Computed values

With PBE, we obtain for Mg$_3$AsBi (space group Cmme) a ΔE$_f$ of -0.28 eV/atom.

Calculations on a two-dimensional structure of ZrCl (zirconium monochloride) (+1.6% biaxial strain in its plane) with r2SCAN yield a calculated bandgap energy of 0.00 eV.

With PBEsol, we obtain for intermetallic Pt$_3$Fe (space group P4/mmm) a density of states N(E) averaged over approximately E$_F$ ± 0.4 eV of 0.985 states/eV per atom and a maximum local spin moment of 3.294 μB. Measurements on Pt3Fe (Cu3Au type, Pm-3m) find an ordered moment of 3.3 μB (for Fe, 0 K, saturation moment).

Calculations on MgZnO$_2$ (magnesium zinc oxide) (space group P3m1) (-1% uniaxial strain along [0001]) with rigid-ion Morse (force field) yield a volume of 11.8 A^3/atom.

With PBEsol, we obtain for TaPbS$_2$ (tantalum lead sulfide) (space group P6$_3$/mmc) a minimum optical phonon frequency ω$_{min}$ at the Γ point (imaginary modes negative) of 13.48 cm^-1.

With r2SCAN, we obtain for intermetallic AuCu$_5$Sn$_6$ (space group P$\bar{3}$m1) (+1.5% uniaxial strain along [0001]) a volume of 19.5 A^3/atom.

With PET-OMat-S (machine-learned potential), we obtain for epsilon-indium(III) sulfide (-1.5% biaxial strain in the (11-20) plane) a volume of 22.6 A^3/atom. In the lab, unstrained In2S3 (R-3c) shows a volume of 21.83 Å³/atom (diffraction).

Calculations on AlSbO$_4$ (aluminum antimonate) (space group P3$_1$21) with PBEsol yield a calculated bandgap energy of 2.62 eV.

With PBE, we obtain for ScCo$_6$As$_4$ (scandium cobalt arsenide) (space group P$\bar{6}$m2) a maximum local spin moment of 0.290 μB.

With optB88-vdW, we obtain for W$_2$MoTi$_3$Si$_3$ (tungsten molybdenum titanium silicide) (space group I4mm) a density of states N(E) averaged over approximately E$_F$ ± 0.2 eV of 0.825 states/eV per atom.

Calculations on Ag2Cu2Al (space group Immm) with PBEsol (remark: doubtful: it includes the strain energy of another functional's geometry) yield a ΔE$_f$ of -0.01 eV/atom.

With WC, we obtain for Cd$_2$SSe (space group Pmc2$_1$) (remark: doubtful: it includes the strain energy of another functional's geometry) a configurational energy (Cm ordering taken as zero) of -2.529 meV atom⁻¹.

Calculations on GeSiCSn (space group P3m1) with rVV10 yield a ΔE$_f$ of 0.45 eV/atom.

Calculations on TiVCo$_2$Si$_2$ (titanium vanadium cobalt silicide) (space group Pmn2$_1$) (-1.5% biaxial strain in the (001) plane) with PBE yield an a-axis lattice constant of 3.567 Å, a b of 5.943 Å, a c-axis length of 6.959 Å, a ρ$_{calc}$ of 6.141 g cm⁻³, a mean distance to the closest neighbouring atom of 2.346 Å and a shortest bond length from V to its first coordination sphere of 2.512 Å.

Calculations on ZrWS$_2$ (zirconium tungsten sulfide) (space group Pmm2) with GFN1-xTB (tight binding) (remark: doubtful: it relaxed to a cell whose proportions differ from the given one's by over 8%) yield a density of states N(E) averaged over approximately E$_F$ ± 0.2 eV of 0.829 states/eV per atom and a Fermi-surface average of v$_F$ of 2.160 10⁵ m/s.

With PBEsol, we obtain for hexagonal diamond silicon (space group P6$_3$/mmc) (+2.4% uniaxial strain along [1-100], other dimensions held) a minimum optical phonon frequency ω$_{min}$ at the Γ point (imaginary modes negative) of 95.03 cm^-1.